tetragonal FeSiY (space group P4/nmm) by r²SCAN → maximum local moment m_max 2.51 μB, magnitude of the spin polarization at the Fermi level 22 %
tetragonal Al2MnTi (space group P4/mmm) by r²SCAN (remark: the magnetic order is undecided) → maximum local moment m_max 3.15 μB, spontaneous magnetization 0.60 T, magnitude of the spin polarization at the Fermi level 30 %, ferromagnetic stabilization energy relative to the lowest competing magnetic order 3 meV per magnetic atom
orthorhombic I4MnNi (space group Imma) by r2SCAN+U → maximum local moment m_max 4.62 μB, spontaneous magnetization 0.00 T, ferromagnetic stabilization energy relative to the lowest competing magnetic order -5 meV per magnetic atom
rhombohedral CoF6Ni (space group R-3) by r2SCAN+U → maximum local moment m_max 1.71 μB, spontaneous magnetization 0.40 T, ferromagnetic stabilization energy relative to the lowest competing magnetic order 13 meV per magnetic atom
L12 Fe3Pt (space group Pm-3m) by r²SCAN → maximum local moment m_max 3.11 μB, spontaneous magnetization 2.08 T, magnitude of the spin polarization at the Fermi level 77 %, ferromagnetic stabilization energy relative to the lowest competing magnetic order 118 meV per magnetic atom; vs observed: ordered moment = 2.7 μB (Cu3Au type, for Fe, 4.2 K, atomically ordered), saturation moment per atom = 2.15 μB
cubic Cl6MnTl2V (space group Fm-3m) by r2SCAN+U+rVV10 → maximum local moment m_max 4.45 μB, spontaneous magnetization 0.38 T, ferromagnetic stabilization energy relative to the lowest competing magnetic order 2 meV per magnetic atom
monoclinic Ag2CaO6Sr3 (space group Cm) by r2SCAN+rVV10 (remark: the magnetic order is undecided) → maximum local moment m_max 0.10 μB, spontaneous magnetization 0.00 T, magnitude of the spin polarization at the Fermi level 0.0 %, ferromagnetic stabilization energy relative to the lowest competing magnetic order -1 meV per magnetic atom
hexagonal B2Co3Lu (space group P6/mmm) by r2SCAN+rVV10 → maximum local moment m_max 0.56 μB, spontaneous magnetization 0.05 T, magnitude of the spin polarization at the Fermi level 5 %, ferromagnetic stabilization energy relative to the lowest competing magnetic order -9 meV per magnetic atom
MnAl2 (space group I4/mmm) by r²SCAN → maximum local moment m_max 3.00 μB, spontaneous magnetization 0.79 T, magnitude of the spin polarization at the Fermi level 16 %, ferromagnetic stabilization energy relative to the lowest competing magnetic order 84 meV per magnetic atom
orthorhombic Mn2S3SeSn (space group Amm2) by r2SCAN+rVV10 → maximum local moment m_max 4.30 μB, spontaneous magnetization 0.00 T, ferromagnetic stabilization energy relative to the lowest competing magnetic order -93 meV per magnetic atom
rhombohedral HfN3ZnZr (space group R3m) by r²SCAN (remark: the magnetic order is undecided) → maximum local moment m_max 0.28 μB, spontaneous magnetization 0.14 T, magnitude of the spin polarization at the Fermi level 60 %, ferromagnetic stabilization energy relative to the lowest competing magnetic order 3 meV per magnetic atom
hexagonal FeMoP2 (space group P6_3/mmc) by r²SCAN → maximum local moment m_max 1.81 μB, spontaneous magnetization 0.00 T, magnitude of the spin polarization at the Fermi level 0.0 %, ferromagnetic stabilization energy relative to the lowest competing magnetic order -10 meV per magnetic atom
tetragonal Cu2MnSi (space group I4/mmm) by r²SCAN → maximum local moment m_max 3.42 μB, spontaneous magnetization 0.84 T, magnitude of the spin polarization at the Fermi level 33 %
perovskite sodium uranate(V) by r²SCAN → maximum local moment m_max 0.91 μB, spontaneous magnetization 0.00 T, ferromagnetic stabilization energy relative to the lowest competing magnetic order -10 meV per magnetic atom; vs observed: ordered moment = 0.2 μB (for U, roughly, at a low temperature, by neutron diffraction, on a powder)
GdH2 (space group Fm-3m) by r²SCAN → maximum local moment m_max 6.93 μB, spontaneous magnetization 0.00 T, magnitude of the spin polarization at the Fermi level 0.0 %, ferromagnetic stabilization energy relative to the lowest competing magnetic order -16 meV per magnetic atom
WNiSi (space group P3m1) by r²SCAN (remark: the magnetic order is undecided) → maximum local moment m_max 0.43 μB, spontaneous magnetization 0.12 T, magnitude of the spin polarization at the Fermi level 8 %, ferromagnetic stabilization energy relative to the lowest competing magnetic order 1.9 meV per magnetic atom
hexagonal Ca4Na (space group P6_3/mmc) by r²SCAN → maximum local moment m_max 0.07 μB, spontaneous magnetization 0.00 T, magnitude of the spin polarization at the Fermi level 0.0 %
trigonal As2MnNi (space group P-3m1) by PBE → maximum local moment m_max 2.69 μB, spontaneous magnetization 0.00 T, magnitude of the spin polarization at the Fermi level 0.0 %, ferromagnetic stabilization energy relative to the lowest competing magnetic order -33 meV per magnetic atom
trigonal CaCo2Y4 (space group P-3m1) by r²SCAN → maximum local moment m_max 1.56 μB, spontaneous magnetization 0.24 T, magnitude of the spin polarization at the Fermi level 27 %, ferromagnetic stabilization energy relative to the lowest competing magnetic order 5 meV per magnetic atom
rhombohedral AlCrF4Li6O4 (space group R3m) by r2SCAN+U (remark: the magnetic order is undecided) → maximum local moment m_max 2.38 μB, spontaneous magnetization 0.00 T
HgOs3O9 (space group P-3m1) by r²SCAN → maximum local moment m_max 0.43 μB, spontaneous magnetization 0.00 T, magnitude of the spin polarization at the Fermi level 0.0 %
NpHfN2 (space group R-3m) by r²SCAN → maximum local moment m_max 3.04 μB, spontaneous magnetization 0.00 T, magnitude of the spin polarization at the Fermi level 0.0 %, ferromagnetic stabilization energy relative to the lowest competing magnetic order -11 meV per magnetic atom
rhombohedral IrRh3Sr2 (space group R-3m) by r²SCAN (remark: the magnetic order is undecided) → maximum local moment m_max 0.35 μB, spontaneous magnetization 0.09 T, magnitude of the spin polarization at the Fermi level 19 %, ferromagnetic stabilization energy relative to the lowest competing magnetic order 3 meV per magnetic atom
LaW2O6 (space group P4/mmm) by r²SCAN → maximum local moment m_max 0.29 μB, spontaneous magnetization 0.00 T, magnitude of the spin polarization at the Fermi level 0.0 %, ferromagnetic stabilization energy relative to the lowest competing magnetic order -27 meV per magnetic atom